Simulation summary

- ordered Cs$_{0.5}$Li$_{0.5}$AuCl$_3$ (I$\bar{4}$m2): PBE (remark: doubtful: it includes the strain energy of another functional's geometry) E$_f$ -0.87 eV/atom
- BiScO$_3$ (R3c): MS2 (remark: doubtful: it includes the strain energy of another functional's geometry) E$_f$ -2.41 eV/atom
- L12 ScAl$_3$: PET-OMAD-S (machine-learned potential) E$_f$ -0.47 eV/atom; vs experimental value: formation enthalpy -174 kJ/mol (L12 ordered cubic, 300 K)
- ordered Hf$_{0.25}$Zr$_{0.75}$Se$_2$ (Amm2): PBE (remark: doubtful: it includes the strain energy of another functional's geometry) E$_f$ -1.09 eV/atom
- Hf2Nb3N5 (R-3m): PBE E$_f$ -1.25 eV/atom
- Hf5NbN6 (C2/m): MACE-MPA-0 (machine-learned potential) E$_f$ -1.69 eV/atom
- SrPbCl4 (R-3m): PBE E$_f$ -1.87 eV/atom
- SnSe (F$\bar{4}$3m): r2SCAN E$_f$ -0.12 eV/atom; vs experimental value: SnSe (Pnma): formation enthalpy -83.27 kJ/mol (298 K, Knudsen effusion mass spectrometry)
- ordered Ga$_{0.5}$Al$_{0.5}$P (P$\bar{4}$m2): LDA E$_f$ -0.50 eV/atom
- Pb3ZrTi2O9 (P4mm): SevenNet-l3i5 (machine-learned potential) E$_f$ -2.34 eV/atom
- MgNbOs$_2$C$_4$ (P4mm): rSCAN (remark: doubtful: it includes the strain energy of another functional's geometry) E$_f$ 0.44 eV/atom
- Sc4AlN5 (R-3m): LDA E$_f$ -2.22 eV/atom
- RbZn$_2$BO$_3$Br$_2$ (R32): r2SCAN E$_f$ -1.98 eV/atom
- ordered TiS$_{1.5}$Se$_{0.5}$ (P3m1): PBE+D3(BJ) E$_f$ -1.21 eV/atom
- CSi$_3$ (P3m1): r2SCAN E$_f$ 0.28 eV/atom
- ordered Ta$_{0.5}$Nb$_{0.5}$C (P$\bar{6}$m2): MACE-MPA-0 (machine-learned potential) E$_f$ -0.22 eV/atom
- TaNb4C5 (C2/m): PET-OMat-S (machine-learned potential) E$_f$ -0.55 eV/atom
- Fe$_3$CoPt$_4$Ag$_4$ (Pmm2): r2SCAN (remark: doubtful: it includes the strain energy of another functional's geometry) E$_f$ 0.02 eV/atom
- cubic Na$_3$PSe$_4$ (I$\bar{4}$3m): LDA E$_f$ -0.79 eV/atom
- Li$_6$SbPTe$_8$ (Amm2): r2SCAN E$_f$ -0.56 eV/atom
- Hf$_2$Ti$_2$CN$_3$ (Pmm2): LDA (remark: doubtful: it includes the strain energy of another functional's geometry) E$_f$ -1.89 eV/atom
- ScVC$_2$ (R$\bar{3}$m): PBE E$_f$ -0.51 eV/atom
- alpha-SnO (P4/nmm): rev-vdW-DF2 E$_f$ -1.45 eV/atom; vs experimental value: formation enthalpy -286 kJ/mol (tetragonal)
- ordered PbSe$_{0.75}$Te$_{0.25}$ (P4mm): r²SCAN+rVV10 E$_f$ -0.62 eV/atom